crystal, symmetry, system, method, remark, result, expt.
orthorhombic yttrium chromite, -, (001) plane strained biaxially by +3%, BLYP, not the ground state, largest spin moment on one atom 2.641 μB, "unstrained YCrO3 (Pnma): ordered moment = 2.96 μB (for Cr, 4.2 K)"
Co2GeWO7, Cm, -, DFT-PBEsol, -, largest spin moment on one atom 2.479 μB, -
MnFeSSe, -, "sheet, +2.4% uniaxial strain in its plane, at right angles to a shortest lattice vector, other dimensions held", HSEsol, doubtful, largest spin moment on one atom 3.912 μB, -
MnTl2O2F, C2/m, -, DFT (r2SCAN), -, largest spin moment on one atom 4.420 μB, -
Ga2InEu, I4_1/amd, -, PBE+U, -, largest spin moment on one atom 6.750 μB, -
VMoS2Se2, P-6m2, "(0001) in-plane biaxial strain of +2.4%, no out-of-plane cell relaxation", SCAN, -, largest spin moment on one atom 1.136 μB, -
calcite-type vanadium borate, R-3c, -, HSEsol, -, largest spin moment on one atom 1.576 μB, -
Na6MnTe4, P63mc, spins ferromagnetic, SCAN, -, largest spin moment on one atom 4.192 μB, -
TaPb2FeO6, Fm-3m, -3% [001] uniaxial strain, LAK, not the ground state, largest spin moment on one atom 4.183 μB, "unstrained TaPb2FeO6 (alloy, R3m): ordered moment = 3.08 μB (for Fe, 10 K, neutron powder diffraction)"
Na3TlCoO3, Cc, -, DFT (r2SCAN), -, largest spin moment on one atom 2.530 μB, -
NiClI, R3m, -, B3LYP, -, largest spin moment on one atom 1.479 μB, -
Co6V3Nb2Ti, P6_3mc, -, DFT-PBE, -, largest spin moment on one atom 1.320 μB, -
VHfSe4, R-3m, -, DFT-PBE, -, largest spin moment on one atom 1.838 μB, -
Ni3MnF8, P2/m, (001) plane strained biaxially by -0.8%, LDA+U, -, largest spin moment on one atom 4.624 μB, -
CuLiO2, R-3m, -, LDA (VWN), not the ground state, largest spin moment on one atom 0.000 μB, -
PbCuF6, P-1, sheared by +0.75% between the [001] and [100] axes, DFT-PBEsol, -, largest spin moment on one atom 0.765 μB; energy relative to the unstrained cell 0.095 meV/atom; shear stress 0.253 GPa, -
Co3Cr4NaO12, Im-3, -, DFT (r2SCAN), -, largest spin moment on one atom 2.600 μB, -
ReMo2WS8, P3m1, "(0001) in-plane biaxial strain of +2.25%, no out-of-plane cell relaxation", PBE+D3(BJ), -, "largest spin moment on one atom 0.385 μB; energy relative to the unstrained cell 9.768 meV/atom; mean in-plane stress, positive in tension 4.393 GPa", -
cubic perovskite barium ruthenate, -, P = 2 GPa, HSEsol, -, largest spin moment on one atom 1.092 μB, -
manganese sulfide, R-3m, (10-10) plane strained biaxially by -1.5%, DFT-PBEsol, -, "largest spin moment on one atom 4.007 μB; energy relative to the unstrained cell 3.728 meV/atom; mean in-plane stress, positive in tension -2.397 GPa", "unstrained MnS (α, Fm-3m): ordered moment = 5 μB (for Mn, 4.2 K)"
Ru2LaKO6, P4/mmm, -, SCAN, doubtful, largest spin moment on one atom 0.028 μB, -
VLi8O6, R-3, (0001) plane strained biaxially by +2.25%, PW91, -, largest spin moment on one atom 0.945 μB, -
VHfO4, P2_1, -, DFT (r2SCAN), -, largest spin moment on one atom 1.021 μB, -
Co2Tl2O3, P4_32_12, -, PBE+U, -, largest spin moment on one atom 2.620 μB, -
AlMn2O4, Imma, "(001) in-plane biaxial strain of +1.5%, no out-of-plane cell relaxation", DFT-PBE, -, "largest spin moment on one atom 3.590 μB; energy relative to the unstrained cell 5.250 meV/atom; mean in-plane stress, positive in tension 5.093 GPa", -
MnCdS2, Cm, "+2.4% [100] uniaxial strain, lateral dimensions fixed", DFT-PBEsol, -, "largest spin moment on one atom 4.286 μB; energy relative to the unstrained cell 3.311 meV/atom; uniaxial stress, positive in tension 2.037 GPa", -
MnZrO3, R-3, -, DFT-PBE, -, largest spin moment on one atom 4.017 μB, -
La2Ni7As4, Pmn21, -, DFT-PBE, -, largest spin moment on one atom 0.000 μB, -
VSeTe, -, "sheet, constrained to the MoSeTe lattice", DFT-PBE, -, largest spin moment on one atom 0.982 μB, -
samarium monotelluride, P6_3/mmc, initially wurtzite, DFT-PBE, -, largest spin moment on one atom 5.773 μB, -
O3-type sodium chromium disulfide, R-3m, -, DFT-PBE, -, largest spin moment on one atom 2.759 μB, "ordered moment = 2.48 μB (for Cr, powder neutron diffraction)"
CrAgF4, P2/c, -, PBE+U, -, largest spin moment on one atom 2.930 μB, -